First-principles data

eta-trimanganese dinitride [No. 139]
functional: r²SCAN
remark: not the ground state
volume: 10 Å³/atom

Bi3O4Cl [No. 123]
functional: MACE-MPA-0 (machine-learned potential)
volume: 18 Å³/atom
observed: Bi3O4Cl (C2/c): volume = 18.66 Å³/atom (293 K, diffraction)

La2Ni [No. 12]
functional: r²SCAN
remark: doubtful: it relaxed to a cell whose proportions differ from the given one's by over 8%
volume: 28 Å³/atom

Re3Ru [No. 44]
functional: SevenNet-0 (machine-learned potential)
volume: 15 Å³/atom

Y5W2S12 [No. 12]
functional: GGA-PBEsol
volume: 22 Å³/atom

WSi2O6 [No. 15]
functional: HSE
volume: 11 Å³/atom

Ca2BiPO6 [No. 36]
functional: r²SCAN
volume: 14 Å³/atom

Ca5Se4Te [No. 87]
functional: HSE
volume: 27 Å³/atom

MgSn4Te5 [No. 87]
functional: PET-MAD-S 1.6 (machine-learned potential)
volume: 31 Å³/atom

Co3Cu5 [No. 69]
functional: r²SCAN
volume: 11 Å³/atom

Ta4Pt4Si3Ge [No. 8]
functional: r²SCAN
volume: 16 Å³/atom

CrRh2Co [No. 139]
functional: PET-OMat-S (machine-learned potential)
volume: 13 Å³/atom

KRhSeS [No. 12]
functional: r²SCAN
volume: 22 Å³/atom

MnNi3Ga2 [P-3m1]
functional: GGA-PBEsol
volume: 12 Å³/atom

Ni5Pt3Si4 [No. 121]
functional: HSEsol
volume: 13 Å³/atom

Mg2Ga2AlVS6Se2 [No. 8]
functional: MACE-MPA-0 (machine-learned potential)
volume: 24 Å³/atom

indium sesquioxide [No. 12]
functional: GGA-PBEsol
volume: 12 Å³/atom
observed: In2O3 (R-3c): volume = 12.61 Å³/atom (diffraction)

Pt3Pd2Zn4 [No. 164]
functional: GGA-PBEsol
volume: 14 Å³/atom

GeSb2SeTe3 [No. 6]
functional: rev-vdW-DF2
volume: 30 Å³/atom

La2Ir2Pt2P3 [I-4m2]
functional: GGA-PBEsol
volume: 18 Å³/atom

RbBS2 [No. 167]
functional: GGA-PBEsol
volume: 27 Å³/atom
observed: volume = 26.48 Å³/atom (diffraction)

Sc2FePt [P4/mmm]
functional: PET-OMat-S (machine-learned potential)
volume: 16 Å³/atom

Sr2IrGe [No. 38]
functional: MACE-MPA-0 (machine-learned potential)
volume: 29 Å³/atom

TiTaW [P3m1]
functional: r2SCAN+D3(BJ)
volume: 17 Å³/atom